When tetragonal Ag2CuPS4 [#121] is calculated with MACE-MPA-0 (machine-learned potential), the incompressibility is 56 GPa.
We ran GGA-PBEsol on cubic calcium hydride [#225] (ε_biax = -0.5% in the (001) plane) and found that its average volume per atom is 13 Å³ per atom. In experiments on unstrained CaH2 (Pnma), the volume is 12.23 Å³/atom (293 K, diffraction).
We ran r²SCAN on tetragonal V3MoC4 [#123] and found that its electronic DOS in a window of about ±0.2 eV centered on the Fermi energy is 0.531 states/eV per atom, its G_VRH is 215.7 GPa, its modulus of elasticity (Hill average) is 530.1 GPa, its elastic stiffness coefficient c11 is 603.1 GPa, its elastic stiffness coefficient c12 is 222.1 GPa and its elastic stiffness coefficient c13 is 150.5 GPa.
We ran GGA-PBEsol on trigonal KSc2Cl6 [#162] (in the unit cell of KSc2Br6) and found that its theoretical bandgap is 0.0 eV.